the gas-phase reaction Al(CH3)3 + SiH3OSiOSiH3 → Al(Si(CH3)(OSiH3)2)(CH3)2, second reactant: a molecular model of a twofold Si, which is a silylene; surface modeled: silica by PBE0-D3(BJ)//ωB97X-D3(BJ) (remark: not checked against measurements; the new group bends back onto the metal, which a surface may not allow) → reaction enthalpy ΔHr (298 K) -153.2 kJ mol⁻¹
tetragonal CaNi2As2 in #139 by DFT (r2SCAN) → lattice parameter a 4.051 Å, lattice parameter c 9.949 Å [experiment: a = 4.053, c = 9.9 Å]